| formula | symmetry | case | theory | remark | result | experiment |
|---|---|---|---|---|---|---|
| ZnHg2Te3 | I4/mmm | - | MACE-MPA-0 (machine-learned potential) | - | lowest optical phonon at the zone centre (negative if imaginary) -61.11 cm⁻¹ | - |
| Co10RhPd5 | C222 | - | r2SCAN | doubtful: it includes the strain energy of another functional's geometry | formation energy 0.03 eV per atom | - |
| B1 YN | - | -0.8% equibiaxial strain in (110) | revM06 | - | calculated smallest direct gap 3.199 eV; energy relative to the unstrained cell 2.552 meV/atom; mean in-plane stress, positive in tension -3.255 GPa | unstrained YN (Fm-3m): smallest direct gap = 1.45 eV (powder, optical absorption edge) |
| Ni3CoSi2 | P-6m2 | - | LDA | - | density of states within about 0.2 eV of the Fermi level 0.622 states/eV per atom | - |
| ordered NiSi0.5Ge0.5 | Fm-3m | under 12 GPa pressure | SCAN | - | volume 11.0 Å³ per atom | - |
| Ti2TaSiC4 | P3m1 | -1.5% equibiaxial strain in (10-10) | HSE06 | - | density of states within about 0.2 eV of the Fermi level 0.193 states/eV per atom; energy relative to the unstrained cell 6.000 meV/atom; mean in-plane stress, positive in tension -5.166 GPa | - |
| CBr3F3Ge | C2/m | under 2 GPa pressure | ωB97X | - | calculated smallest direct gap 9.614 eV | - |
| NbHf4C4 | I4/m | - | PBEsol | - | formation energy -0.88 eV per atom | - |
| NiCoW2Si2 | R-3m | - | PBEsol | - | volume 14.4 Å³ per atom | - |
| GaMo3C2 | P63/mmc | - | r²SCAN+rVV10 | doubtful: it includes the strain energy of another functional's geometry | formation energy -0.07 eV per atom | - |
| SnZnCdO4 | Pmma | ε_[001] = -1%, uniaxial | r2SCAN | - | volume 12.9 Å³ per atom | - |
| Sn3Te4 | C2/m | - | vdW-DF2 | doubtful: it relaxed to a cell whose proportions differ from the given one's by over 8% | density of states within about 0.2 eV of the Fermi level 0.428 states/eV per atom | - |
| ordered Ti2InSn2.5Ge0.5 | Cm | - | vdW-DF-C09 | - | calculated band gap 0.00 eV | - |
| Tl2LiAgBr2Cl2 | Pmm2 | - | PBEsol | - | formation energy -0.99 eV per atom | - |
| ordered InP0.5Sb0.5 | P-4m2 | - | r²SCAN+SOC | - | formation energy 0.10 eV per atom | - |
| SnTi3 | Cmcm | - | PET-MAD-S 1.6 (machine-learned potential) | - | volume 18.0 Å³ per atom | - |
| Ni5V | Cmmm | ε_[001] = +3%, uniaxial | SevenNet-0 (machine-learned potential) | - | energy relative to the unstrained cell 3.811 meV/atom; uniaxial stress, positive in tension 3.840 GPa | - |
| InSeI | P3m1 | - | TASK | - | hole mass (harmonic mean over directions) 1.125 m_e | - |
| Nb2Si | I4/mcm | - | PET-OMat-S (machine-learned potential) | - | volume 16.6 Å³ per atom | - |
| PdRhLaSbAs | P4/nmm | - | r2SCAN | - | density of states within about 0.2 eV of the Fermi level 0.406 states/eV per atom | - |
| La4GeTeSe2 | I4/mmm | lattice parameters set to La4SnTeSe2 values | PBEsol | - | density of states within about 0.2 eV of the Fermi level 0.452 states/eV per atom | - |
| TaCdNO2 | P4mm | - | SevenNet-l3i5 (machine-learned potential) | - | lowest optical phonon at the zone centre (negative if imaginary) -71.51 cm⁻¹ | - |
| BiPu | Fm-3m | - | r2SCAN | - | volume 33.9 Å³ per atom | - |
| Bi2ScS4 | R-3m | lattice parameters set to ScBi2Se4 values | BEEF-vdW | - | calculated band gap 0.00 eV | - |
| Pt4Zr2HfGe4 | Immm | - | r2SCAN | - | bulk modulus 181 GPa | - |
| Rh6LaGe4 | P-6m2 | - | r2SCAN | - | lattice constant a 7.178 Å; lattice constant c 3.886 Å; density 10.03 g/cm³; mean distance to the nearest neighbour 2.550 Å | a = 7.158, c = 3.873 Å (X-ray diffraction) |
| AlTa3 | P4/mmm | - | r²SCAN+rVV10 | doubtful | mean Fermi velocity 3.719 10⁵ m/s | - |
| GaPdW4S8 | F-43m | - | HSE06 | - | volume 18.1 Å³ per atom | - |
| ordered AgTlS1.5Te0.25Se0.25 | P1 | - | HSE06 | - | calculated band gap 0.29 eV | - |
| TiZrN2 | C2/m | +0.8% uniaxial strain along [010] | r2SCAN | - | longest distance from Zr to its first shell of neighbours 2.295 Å; mean transverse strain -0.198 % | - |
| FeAg12In3 | P4/mmm | - | MACE-MPA-0 (machine-learned potential) | - | volume 18.4 Å³ per atom | - |
| LiRhS2 | R-3m | - | PET-OMat-S (machine-learned potential) | - | elastic constant C44 14.06 GPa; Poisson's ratio (Hill average) 0.330; longitudinal speed of sound in a polycrystal 4.856 km/s; transverse speed of sound in a polycrystal 2.448 km/s; elastic Debye temperature 324.6 K | - |